Nb4AlSiC2 [Pm], at 20 GPa | GGA-PBEsol | volume per atom 13 Å^3/atom
OSb₄Se₄Te [#8], -1.5% (100) biaxial strain | SevenNet-0+D3(BJ) (machine-learned potential) | volume per atom 26 Å^3/atom
LaNO₂Ti [#51] | GGA-PBE | volume per atom 12 Å^3/atom
CuI₄In [#10] | r2SCAN+D4 | volume per atom 34 Å^3/atom
GeN₄SiZn₂ [#7], +3% (010) biaxial strain | PET-MAD-S 1.6 (machine-learned potential) | volume per atom 11 Å^3/atom
CrMnOsZr [#119] | GGA-PBE | volume per atom 15 Å^3/atom
HfO₈Ti₂Zr [#21] | SevenNet-l3i5+D3(BJ) (machine-learned potential) | volume per atom 13 Å^3/atom
ZrSiC2 [P3m1] | GGA-PBEsol | volume per atom 13 Å^3/atom
4H-SiC [P63mc], +0.75% biaxial strain in the (0001) plane | MEAM (force field) | volume per atom 10 Å^3/atom [measured: unstrained SiC (51-layer polytype, R3m): volume = 10.34 Å³/atom (diffraction)]
1T-palladium ditelluride | revTPSS | volume per atom 24 Å^3/atom [measured: volume = 23.90 Å³/atom (113 K, diffraction)]
Ga6InAlN8 [P-42m], -0.5% biaxial strain in the (001) plane | PET-OMAD-S (machine-learned potential) | volume per atom 12 Å^3/atom
Co₁₁HoTi [#44] | GGA-PBE | volume per atom 12 Å^3/atom
Al₂InN₄Sc [#10], +1% (001) biaxial strain | PET-OMat-S (machine-learned potential) | volume per atom 10 Å^3/atom
InRu [#221] | PW91 | volume per atom 17 Å^3/atom
Ga₃N₂Sb [#156], +1.5% (0001) biaxial strain | rev-vdW-DF2 | volume per atom 17 Å^3/atom
Ag₂CuNbO₄ [#187] | GGA-PBEsol | volume per atom 13 Å^3/atom
Cd3HgTe4 [Pm] | GGA-PBE | volume per atom 36 Å^3/atom
CdHgSeTe [#160] | Stillinger-Weber (force field) | volume per atom 31 Å^3/atom
Fe₂Mn [#12], uniaxial [001] strain of -1.2% | MEAM (force field) | volume per atom 12 Å^3/atom
ScZnAlO4 [R3m], -1.2% biaxial strain in the (0001) plane | r²SCAN | volume per atom 11 Å^3/atom
MgSnS2 [P4mm] | rev-vdW-DF2 | volume per atom 24 Å^3/atom
BiCl₆Li [#148], uniaxial [0001] strain of -1% | GGA-PBE | volume per atom 27 Å^3/atom
GaInN₃Sc [#44], -2.4% (001) biaxial strain | GGA-PBEsol | volume per atom 13 Å^3/atom
Be₂CdHgS₄ [#156], uniaxial [0001] strain of -0.75% | GGA-PBEsol | volume per atom 19 Å^3/atom
BiCa₂O₆Ta [#14] | r²SCAN | volume per atom 14 Å^3/atom
GaAlP2 [P-4m2] | GFN1-xTB (tight binding) | volume per atom 22 Å^3/atom
Ba₂BiNbO₆ [#123], external pressure of 6 GPa | GGA-PBEsol | volume per atom 15 Å^3/atom
anatase-type zirconium(IV) oxide, +1.5% (001) biaxial strain | rigid-ion Morse (force field) | volume per atom 14 Å^3/atom [measured: unstrained ZrO2 (P21/c): volume = 11.88 Å³/atom (diffraction)]
tetragonal CsO2 [I4/mmm], at 1 GPa | PET-OMAD-S (machine-learned potential) | volume per atom 21 Å^3/atom [measured: CsO2 (I4/mmm) at ambient pressure: volume = 24.55 Å³/atom (diffraction)]
Ba2Si3Ge [C2] | SevenNet-0 (machine-learned potential) | volume per atom 27 Å^3/atom
GaN₆Sc₄Y [#99], uniaxial [001] strain of -1% | SevenNet-l3i5+D3(BJ) (machine-learned potential) | volume per atom 12 Å^3/atom
CoFePt2Ni4 [Pmmm], +1.6% biaxial strain in the (001) plane | MACE-MPA-0 (machine-learned potential) | volume per atom 13 Å^3/atom